Formula; Space group; measured; Method; Result
Ag2MnF5; C2/c; -; DFT-HSE06; magnitude of the largest Mn magnetic moment within atomic spheres 3.29 μ_B
FeCdKCl5; C2/c, monoclinic; -; DFT-HSE06; magnitude of the largest Fe magnetic moment within atomic spheres 3.51 μ_B
MnCaTl2Cl6; R-3, rhombohedral; -; DFT-HSE06; magnitude of the largest Mn magnetic moment within atomic spheres 4.49 μ_B
VCuAgO4; Pnma, orthorhombic; ordered moment 0.13 μB (for Cu, 0.13 K, neutron powder diffraction); DFT-HSE06; magnitude of the largest Cu magnetic moment within atomic spheres 0.75 μ_B
PtPdK4As2; C2/m, monoclinic; -; DFT-HSE06; "magnitude of the largest Pt magnetic moment within atomic spheres 0.23 μ_B; magnitude of the largest As magnetic moment within atomic spheres 0.12 μ_B"
MnKRbF6; F-43m, cubic; -; DFT-HSE06; magnitude of the largest Mn magnetic moment within atomic spheres 2.53 μ_B
Rh2RaO6; P-31m, trigonal; -; DFT-HSE06; magnitude of the largest Rh magnetic moment within atomic spheres 0.81 μ_B
Sr3ZrV2O9; C2; -; DFT-HSE06; magnitude of the largest V magnetic moment within atomic spheres 0.75 μ_B
TiCoSr4O8; Cmmm, orthorhombic; -; DFT-HSE06; magnitude of the largest Co magnetic moment within atomic spheres 0.99 μ_B
CaAcMo2O8; I-4; -; DFT-HSE06; magnitude of the largest Mo magnetic moment within atomic spheres 0.44 μ_B
Rh3MgO6; P2/m, monoclinic; -; DFT-HSE06; magnitude of the largest Rh magnetic moment within atomic spheres 0.53 μ_B
VHfF6; C2/m, monoclinic; -; DFT-HSE06; magnitude of the largest V magnetic moment within atomic spheres 2.29 μ_B
Ni3CuO4; Cmmm, orthorhombic; -; DFT-HSE06; "magnitude of the largest Ni magnetic moment within atomic spheres 1.68 μ_B; magnitude of the largest Cu magnetic moment within atomic spheres 0.72 μ_B"
V2O3; Pbca, orthorhombic; V2O3 (C2/c): ordered moment 1.2 μB (for V, neutron diffraction); DFT-HSE06; magnitude of the largest V magnetic moment within atomic spheres 1.55 μ_B
LaCaTe2; P6_3/mmc, hexagonal; -; DFT-HSE06; magnitude of the largest La magnetic moment within atomic spheres 0.30 μ_B
NbFeMg2O6; R3, rhombohedral; -; DFT-HSE06; "magnitude of the largest Fe magnetic moment within atomic spheres 3.97 μ_B; magnitude of the largest O magnetic moment within atomic spheres 0.13 μ_B"
Li3Mn2(HP2O7)(P2O7); P1; -; DFT-HSE06; magnitude of the largest Mn magnetic moment within atomic spheres 4.22 μ_B
RuCoBi2O8; Cmmm, orthorhombic; -; DFT-HSE06; "magnitude of the largest Co magnetic moment within atomic spheres 2.55 μ_B; magnitude of the largest Ru magnetic moment within atomic spheres 1.24 μ_B"
InTiSe2; P-6m2; -; DFT-HSE06; magnitude of the largest Ti magnetic moment within atomic spheres 0.78 μ_B
RuTa3Se8; Imm2; -; DFT-HSE06; magnitude of the largest Ta magnetic moment within atomic spheres 0.40 μ_B
ScCoKBr6; C2, monoclinic; -; DFT-HSE06; magnitude of the largest Co magnetic moment within atomic spheres 2.69 μ_B
Ti2Se3; P-31c, trigonal; -; DFT-HSE06; magnitude of the largest Ti magnetic moment within atomic spheres 0.80 μ_B
UCs2OCl5; I4mm, tetragonal; -; DFT-HSE06; magnitude of the largest U magnetic moment within atomic spheres 0.77 μ_B
K3NiPd2O6; C2/m; -; DFT-HSE06; "magnitude of the largest Ni magnetic moment within atomic spheres 1.71 μ_B; magnitude of the largest Pd magnetic moment within atomic spheres 0.32 μ_B"